GGA-PBEsol run on Al (Fm-3m) finished: lattice parameter a = 4.013 angstrom, calculated density = 2.773 g/cm^3, nearest-neighbor distance averaged over all atoms = 2.838 angstrom, shortest bond length from Al to its first coordination sphere = 2.838 angstrom, maximum first-shell bond length around aluminum = 2.838 angstrom [experiment: a = 4.04 Å, density = 2.7 g/cm³ (cast)]
SevenNet-0 (machine-learned potential) run on PdPtAsI (P3m1, no. 156) finished: volume per atom = 21.4 A^3/atom
LDA+SOC run on orthorhombic germanium monosulfide (Pnma, no. 62) finished: calculated band-gap energy = 1.21 eV [experiment: band gap = 1.65 eV (orthorhombic, direct)]
SevenNet-l3i5 (machine-learned potential) run on V2AlO4 (I41/amd), -0.5% biaxial strain in the (001) plane finished: volume per atom = 10.6 A^3/atom [experiment: unstrained V2AlO4 (Fd-3m): volume = 9.82 Å³/atom (diffraction)]
GGA-PBEsol run on Mg3CdF8 (Cmmm, no. 65), +4.5% strain along [100], no Poisson relaxation finished: nearest-neighbor distance averaged over all atoms = 2.046 angstrom, shortest bond length from Mg to its first coordination sphere = 2.032 angstrom, maximum first-shell bond length around magnesium = 2.069 angstrom
MACE-MPA-0 (machine-learned potential) run on Ga2Se2Te, sheet finished: formation energy per atom = -0.36 eV atom⁻¹
AM05 run on BaSr2O3 (P-3m1, no. 164) (remark: doubtful) finished: hole eff. mass (directional harmonic avg.) = 1.134 m0
PET-OMat-S (machine-learned potential) run on VTaC2 (R-3m, no. 166) finished: volume per atom = 10.2 A^3/atom
SevenNet-0 (machine-learned potential) run on TiTaAl4 (Imma) finished: lowest zone-center optical phonon frequency (negative if imaginary) = 61.21 cm⁻¹
LDA run on TlGaPAs (Pmm2, no. 25), +1% axial strain in the [001] direction (remark: without LO-TO splitting) finished: highest phonon wavenumber at q = 0 (without LO–TO splitting) = 329 cm⁻¹
r²SCAN run on HfTi3N4 (R-3m), +1% uniaxial strain along [0001] finished: mean density of states in a window of roughly ±0.2 eV centred on E_F = 0.373 states/eV per atom, total energy per atom referenced to zero strain = 1.234 meV per atom, uniaxial stress (+ tensile, − compressive) = 4.123 GPa
PET-OMat-S+D3(BJ) (machine-learned potential) run on Ge3S5Se (P3m1) finished: isotropic shear modulus μ (Hill approximation) = 20.13 GPa, modulus of elasticity (Hill average) = 52.39 GPa, single-crystal elastic constant C11 = 134.6 GPa, single-crystal elastic constant C12 = 47.75 GPa, single-crystal elastic constant C13 = 17.08 GPa, single-crystal elastic constant C33 = 40.93 GPa
PW91 run on RuCo2Si6 (Immm) finished: mean density of states in a window of roughly ±0.2 eV centred on E_F = 0.488 states/eV per atom
GGA-PBE run on cubic perovskite PZO finished: volume per atom = 14.7 A^3/atom [experiment: PbZrO3 (Pbam): volume = 14.25 Å³/atom (300 K, diffraction)]
PBE+D3 run on Cd2Zn2S3Se (P3m1) finished: average electron effective mass = 0.13 m0
GGA-PBE run on Ba2SnTiO6 (P4/mmm, no. 123) (remark: doubtful: it includes the strain energy of another functional's geometry) finished: formation energy per atom = -2.60 eV atom⁻¹
HSE03 run on hexagonal cadmium telluride finished: calculated band-gap energy = 1.41 eV [experiment: CdTe (P63mc): band gap = 1.47 eV (film, UV-Vis absorption)]
SevenNet-0 (machine-learned potential) run on Ti2Ru4IrAl3 (P4mm, no. 99) finished: B_0 = 208 GPa
PET-MAD-S 1.6 (machine-learned potential) run on Ga3NPSb (P3m1, no. 156) (remark: without LO-TO splitting) finished: highest phonon wavenumber at q = 0 (without LO–TO splitting) = 618 cm⁻¹
r²SCAN run on SnGe (Pmma, no. 51) finished: volume per atom = 28.9 A^3/atom
PBE+U run on InMn7O12 (C2/m, no. 12) finished: volume per atom = 10.7 A^3/atom
GGA-PBE run on H4MgCdO4, sheet, biaxial in-plane strain ε = +1% finished: calculated direct band gap = 2.858 eV
r²SCAN run on PbZnSTe (P4/mmm, no. 123), pressure: 0.5 GPa finished: mean density of states in a window of roughly ±0.2 eV centred on E_F = 0.281 states/eV per atom, Fermi-surface average of v_F = 5.752 10⁵ m/s
MACE-MPA-0 (machine-learned potential) run on HfWSi4 (P2/c, no. 13) finished: isotropic shear modulus μ (Hill approximation) = 106.8 GPa, modulus of elasticity (Hill average) = 271.7 GPa
rigid-ion Morse (force field) run on diopside (calcium magnesium metasilicate), +1% isotropic strain within the (001) plane finished: total energy per atom referenced to zero strain = 1.334 meV per atom, average in-plane stress (tensile positive) = 1.824 GPa
LDA run on silicon dioxide (SiO2) (Pccn, no. 56), (100) plane strained biaxially by +3%, remaining dimensions unchanged finished: calculated band-gap energy = 5.15 eV [experiment: unstrained SiO2 (phase not stated): band gap = 9.0 eV (300 K)]
optB88-vdW run on ZrPtAs2Cl2 (P2/m) (remark: doubtful: it includes the strain energy of another functional's geometry) finished: formation energy per atom = -0.57 eV atom⁻¹
GGA-PBEsol run on B12PbSn (P4/mmm, no. 123), pressure: 3 GPa finished: calculated band-gap energy = 0.78 eV
HSE06@PBE run on InAl5N6 (P3m1, no. 156) finished: calculated direct band gap = 2.627 eV
HSE06@PBE run on InGa5N6 (Cm, no. 8) finished: calculated direct band gap = 2.213 eV
GGA-PBEsol run on Pb2SbNbO6 (Amm2, no. 38), +2.4% isotropic strain within the (001) plane finished: average electron effective mass = 0.63 m0
GGA-PBEsol run on AgAlO2 (Pna21), -2.4% biaxial strain in the (010) plane finished: volume per atom = 12.3 A^3/atom [experiment: unstrained AgAlO2 (Pna21): volume = 12.73 Å³/atom (diffraction)]